DFT results

## CdBr2, atomically thin sheet
HSE06 results
calculated smallest direct gap: 4.460 eV

## ordered Mg0.5Zn0.5O (P3m1), ε_[1-100] = -0.5%, uniaxial
revPBE results
calculated smallest direct gap: 1.819 eV
measured: Mg0.5Zn0.5O (alloy, P63mc): band gap 4.5 eV (film)